Simulation summary

We ran r2SCAN on ScZr₃S₆ (#12) and found that its volume per atom is 20.7 Å3/atom.
We ran r2SCAN+U on MgFe₂TiO₆ (#146) and found that its volume per atom is 10.2 Å3/atom.
When Ni₅Nb₂O₁₀ (#65) is calculated with r2SCAN+U, the volume per atom is 11.3 Å3/atom.
We ran PBE on Li₂MnTeO₆ (#163) and found that its volume per atom is 10.8 Å3/atom.
We ran r2SCAN on CaIr₄Ga₄ (#44) and found that its volume per atom is 16.6 Å3/atom.
We ran r2SCAN+rVV10 on Pb₂BrCl₃ (#31) and found that its volume per atom is 27.5 Å3/atom.
We ran r2SCAN+rVV10 on Rb3HgF5 (P63/mcm) and found that its volume per atom is 18.9 Å3/atom.
We ran PBE on Sr2CdAs2 (Cmc21) and found that its volume per atom is 29.4 Å3/atom. When it is measured, the volume is 28.52 Å³/atom (150 K, diffraction).